Computed values

* CdBiS₂Br (space group C2/m), (010)-oriented surface, 4.0-Å-thick slab: LDA (remark: doubtful: it includes the strain energy of another functional's geometry) surface energy 0.4 J/m²
* hafnium tantalum carbide (Hf₂Ta₃C₅) (space group I4/mmm), (110)-oriented surface, 4.5-Å-thick slab: r²SCAN+rVV10 work function 3.1 eV
* tungsten molybdenum oxide (WMoO₄) (space group Cmmm), (010)-oriented surface, 14.0-Å-thick slab: PBE work function 5.3 eV
* titanium molybdenum nitride (TiMoN) (space group C2/c), O at the N position (O_N), on 1 of 10 sublattice sites: PBEsol lattice constant a 5.950 Å, lattice constant b 7.952 Å, lattice constant c 4.153 Å, mean distance from the doped site to its 6 nearest neighbours 2.127 Å, change in volume per atom -0.502 %
* β-tin (space group I4₁/amd): PBE lattice constant a 5.925 Å, lattice constant c 3.225 Å, density 6.966 g/cm³, mean distance to the nearest neighbour 3.070 Å, shortest distance between two atoms 3.070 Å [measured: a = 5.83 Å (β), density 7.31 g/cm³ (β (white), 293 K)]
* lead cadmium telluride (PbCdTe₂) (space group R3̄m), (112̄0)-oriented surface, 8.8-Å-thick slab: PBEsol ionization potential 4.8 eV
* ScGaMgO4 (space group R3m), (11-20) surface, 8.3 Å film: revTPSS (remark: doubtful: it includes the strain energy of another functional's geometry) surface energy 1.3 J/m²
* Sc-Y compound Sc₂Y (space group R3̄m): PBEsol volume 26 Å³ per atom
* 4H-tin disulfide, sheet, thickness of 2 layers: PBE+D3(BJ) cleavage energy 0.3 J/m²
* TaRuCoAl (space group P4mm), Au substituting for Ru, 1 in 8: PBE (remark: doubtful: it includes the strain energy of another functional's geometry) substitution energy 1.5 eV
* disilicon dinitride oxide (Si₂N₂O) (space group Cmc2₁): PBEsol volume 12 Å³ per atom [measured: volume 11.82 Å³/atom (diffraction)]
* yttrium gallium scandium nitride (Y₃GaSc₆N₁₀) (space group Pm): PBEsol mean distance from Y to its 6 nearest neighbours 2.340 Å, mean distance from Ga to its 6 nearest neighbours 2.285 Å